Nb2VAu [P4/mmm, tetragonal] by DFT-PBEsol → volume per atom 16.3 Å³/atom
LaY2Mn4Sn4 [Immm, orthorhombic] by PET-OMat-S (machine-learned potential) → ΔH_f -0.34 eV per atom
ordered W0.875Mo0.125 [Im-3m, cubic], neutral molybdenum monovacancy, periodic cell with 32 atoms by DFT-PBEsol → average DOS within approximately ±0.4 eV of the Fermi level 0.482 states/eV per atom
Cd3S2Se [Fdd2, orthorhombic], tellurium at the selenium position, 1/4 substitution by r²SCAN+D4 → substitution energy 0.56 eV
Zr3Te [P4/mmm, tetragonal] by DFT-r2SCAN → average DOS within approximately ±0.2 eV of the Fermi level 0.744 states/eV per atom, average Fermi velocity 3.825 10⁵ m/s
GaAl2As3 [Pmn2_1, orthorhombic], (100) surface, thickness t = 8.0 Å by r²SCAN+SOC → electron affinity (EA) 4.09 eV
Hf2NiAl3 [R-3m], neutral Hf vacancy, 24-atom cell, from the pure elements by DFT-HSE06 (remark: doubtful: it includes the strain energy of another functional's geometry) → formation energy 2.53 eV
Cd4ZnS4Te [Imm2, orthorhombic] by DFT-HSE06 → theoretical maximum bandgap in the neighbourhood of the Fermi energy 1.281 eV, theoretical electronic gap between occupied and empty levels 1.281 eV
GaAlAsSb [P3m1, trigonal], bismuth at the antimony position (next to 4 Ga), 1/9 substitution by DFT-HSE06 (remark: doubtful: it includes the strain energy of another functional's geometry) → substitution energy 0.59 eV
SrCuMnGe2 [I-4m2, tetragonal], (100) surface, thickness t = 8.4 Å by DFT-HSE06 (remark: doubtful: it includes the strain energy of another functional's geometry) → surface energy σ 1.14 J/m2
HfTeSe4, sheet by TASK → electron affinity (EA) 4.22 eV
TiGa6 [P6_3/mmc, hexagonal], magnesium at the titanium position, 1/6 substitution by DFT-HSE06 → average DOS within approximately ±0.4 eV of the Fermi level 0.302 states/eV per atom
α-silicon nitride by GFN1-xTB (tight binding) → theoretical maximum bandgap in the neighbourhood of the Fermi energy 4.784 eV, theoretical electronic gap between occupied and empty levels 4.784 eV; vs measured: optical gap 5.6 eV (powder, diffuse reflectance edge)
Y2FeZnC [P4/mmm, tetragonal] by DFT-r2SCAN → a 4.957 angstrom, c 3.634 angstrom
ScZr2Zn6 [P6/mmm, hexagonal], (10-10) surface, thickness t = 19.2 Å by DFT (LDA) (remark: doubtful: it includes the strain energy of another functional's geometry) → surface energy σ 1.99 J/m2
ScTi2Ru3 [P4/mmm] by DFT-HSE06 → average DOS within approximately ±0.4 eV of the Fermi level 0.293 states/eV per atom
MgZr2Pt2 [P4/mbm, tetragonal] by OFR2 → average DOS within approximately ±0.4 eV of the Fermi level 0.652 states/eV per atom
Hf2Ti6C5 [Cm, monoclinic], neutral titanium monovacancy (site 3 of 4), supercell size: 26 atoms, reference: pure elements by PET-OMat-S (machine-learned potential) → formation energy 5.53 eV
BeHgZnTe3 [Imm2], (010) surface, 8.5 Å film by MS1 (remark: doubtful: it includes the strain energy of another functional's geometry) → surface energy σ 0.23 J/m2
Cu2CdSiSe3Te [Cm], (010) surface, 12.3 Å film by rev-vdW-DF2 → ionization potential (IP) 5.45 eV
HfW3Pd4Si4 [Pm, monoclinic] by DFT-HSE06 → ΔH_f -0.47 eV per atom
FeCo5Ga2 [I4/mmm, tetragonal], neutral antisite iron on the gallium sublattice, periodic cell with 32 atoms by DFT-r2SCAN → average DOS within approximately ±0.4 eV of the Fermi level 0.604 states/eV per atom, degree of spin polarisation around E_F -49.77 %, net spin magnetization integrated over the cell 47.73 μB, largest local magnetic moment (spin contribution) 3.072 μB
TiMo2VS8 [P3m1, trigonal], tantalum at the molybdenum position (site 1 of 2), 1/6 substitution by HSE06+D3(BJ) → average DOS within approximately ±0.4 eV of the Fermi level 0.133 states/eV per atom, degree of spin polarisation around E_F 6.01 %, net spin magnetization integrated over the cell 3.002 μB, largest local magnetic moment (spin contribution) 1.110 μB
CdCl2-type cobalt chloride, two-dimensional structure, 1-layer by DFT-HSE06 → electron affinity (EA) 4.02 eV
K2SiAs2 [Ibam, orthorhombic], selenium at the arsenic position, 1/12 substitution by r²SCANh → theoretical electronic gap between occupied and empty levels 1.035 eV, net spin magnetization integrated over the cell 1 μB, largest local magnetic moment (spin contribution) 0.252 μB
Cd5ZnS2Te4 [P1], neutral O interstitial, 24-atom cell by DFT-r2SCAN → theoretical maximum bandgap in the neighbourhood of the Fermi energy 1.117 eV, theoretical electronic gap between occupied and empty levels 1.117 eV
Ag2H2F5 [Immm, orthorhombic], (100) surface, thickness t = 7.1 Å by DFT-HSE06 → theoretical electronic band gap 1.16 eV
In3GaPAs3 [Cm, monoclinic], (010) surface, thickness t = 6.3 Å by DFT-HSE06 → surface energy σ 0.61 J/m2
zinc tin antimonide (ZnSnSb2) [I-42d, tetragonal] by DFT-HSE06 → theoretical maximum bandgap in the neighbourhood of the Fermi energy 0.484 eV, theoretical electronic gap between occupied and empty levels 0.484 eV; vs measured: band gap 0.4 eV (chalcopyrite)
CoCu5Al4 [C2/m, monoclinic] by DFT-PBEsol → longitudinal sound velocity v_l (polycrystalline) 6.010 km/s, transverse sound velocity v_t of the polycrystalline aggregate 3.280 km/s, Θ_D (elastic) 461.7 K
La4Ag3Cu [P4/mmm, tetragonal], (110) surface, thickness t = 7.8 Å by DFT (LDA) → theoretical electronic band gap 0.00 eV
Sc2ZrAl6 [P6/mmm, hexagonal], titanium at the zirconium position, 1/6 substitution by r²SCAN+SOC → average DOS within approximately ±0.4 eV of the Fermi level 0.361 states/eV per atom